Calculated properties

* Gd3Ga2 (space group P4/mbm): r2SCAN mass density 7.80 g/cm³, ΔE vs. competing phases 24 meV atom⁻¹, cohesive energy of the solid 4.11 eV atom⁻¹, DOS at E<sub>F</sub> 0.63 per eV per atom
* PrNiZn (21-30) surface (space group P-62m), non-spin-polarized: r2SCAN surface energy 1.19 J/m2
* CdGaSbTe (010) surface (space group Pmn2<sub>1</sub>): r2SCAN+rVV10 ionization energy 4.79 eV
* RbMgP (space group P4/nmm), carriers: holes: HSE06 m<sub>h</sub>* in the lightest direction (HSE06) 0.74 m₀, largest principal hole effective mass (HSE06) 6.80 m₀, assured HSE06 hole DOS effective mass 1.56 m₀, N<sub>v</sub>*K* for holes (HSE06) 1.8, assured hole Fermi surface complexity factor (HSE06) 1.8, HSE06 minimum direct VB1–VB2 splitting near the VBM 0.04 eV
* Sr<sub>2</sub>Pt<sub>7</sub>AlAs<sub>3</sub> (space group I-4m2): PBEsol cell volume per atom 18.2 Å³ per atom
* Sc4As3S (space group Cmmm): r2SCAN K<sub>0</sub> 95 GPa
* TiSBr (space group Pmmn): r2SCAN+rVV10 cell volume per atom 21.8 Å³ per atom
* Ti3GaC (space group Pm-3m): r2SCAN cell volume per atom 14.3 Å³ per atom
* TiV<sub>2</sub>N (space group C222<sub>1</sub>): r2SCAN total magnetic moment per atom 0.00 Bohr magnetons per atom
* Ti2Ga (space group P63/mmc): r2SCAN cell volume per atom 16.1 Å³ per atom; vs measured: volume 16.15 Å³/atom (diffraction)
* ordered Hf<sub>0.125</sub>Ti<sub>0.875</sub>N (space group Fm-3m): r2SCAN total magnetic moment per atom 0.00 Bohr magnetons per atom
* Cu<sub>2</sub>ZnSiTe<sub>2</sub>Se<sub>2</sub> (010) surface (space group Fmm2): r2SCAN+rVV10 surface energy 0.64 J/m2